Calculated properties

With SevenNet-0 (machine-learned potential), we obtain for ScGd₃O [Pm3̄m] (remark: not the ground state) a G_Hill of 23.92 GPa, a polycrystalline Young's modulus (Hill) of 63.35 GPa, a single-crystal elastic constant C11 of 107.6 GPa, a single-crystal elastic constant C12 of 36.33 GPa, a single-crystal elastic constant C44 of 18.22 GPa and a Hill-averaged Poisson ratio of 0.324.
With DFT (r2SCAN), we obtain for SnHfO₄ [Cmmm] ((001)-plane biaxial strain: +0.5%) a largest O–ligand distance in the first coordination shell of 2.091 Å and an ε_zz (z normal to the (001) plane) of -0.321 %.
With hybrid DFT (HSE06), we obtain for ZnHg₂Mg₂S₅ [R3m] ((112̄0)-plane biaxial strain: -1.5%) a calculated VBM–CBM gap of 1.49 eV.
With rSCAN, we obtain for LaAuSi [P63mc] (remark: doubtful) a calculated VBM–CBM gap of 0.00 eV.
With Hartree-Fock, we obtain for AlB2PAs2 [Imm2] (+2% uniaxial strain along [010], other dimensions held) a calculated lowest direct bandgap of 7.802 eV.
With DFT (PBEsol), we obtain for Al₂Re₃Si₄ [C2] a near-Fermi-level density of states (DOS, window half-width ≈ 0.2 eV) of 0.288 states/eV per atom, a G_Hill of 131.1 GPa, a polycrystalline Young's modulus (Hill) of 330.7 GPa, a Hill-averaged Poisson ratio of 0.262, a longitudinal wave velocity of the polycrystalline aggregate of 6.345 km s⁻¹ and a polycrystalline transverse sound velocity of 3.605 km s⁻¹.
Calculations on InNbO4 [I-4m2] with SCAN+rVV10 yield a mean atomic volume of 13.8 A^3/atom. As measured, InNbO4 (P2/c) has a volume of 11.96 Å³/atom (diffraction).
Calculations on TaRh [P4/nmm] with DFT (PBEsol) (remark: without LO-TO splitting) yield a highest phonon wavenumber at q = 0 (without LO–TO splitting) of 200 cm⁻¹.